According to PBE0@PBE, a (110) film of InSb (about 9 Å thick, with As for the outermost Sb) has a calculated energy band gap of 1.8 eV.

According to HSEsol, rhombohedral NaLiTaNbO6 (space group R3) has a calculated energy band gap of 4.6 eV.

In the lab, ZnS (sphalerite, F-43m) shows a band gap of 3.67 eV. At the PBE level, 9R-ZnS (space group R3m) shows a calculated energy band gap of 2.1 eV.

When bulk MgO (rock salt, Fm-3m) is measured, the band gap is 7.83 eV. At the HSE06@PBE level, the (110) MgO surface (film 6.0 angstroms in thickness) shows a calculated energy band gap of 3.6 eV.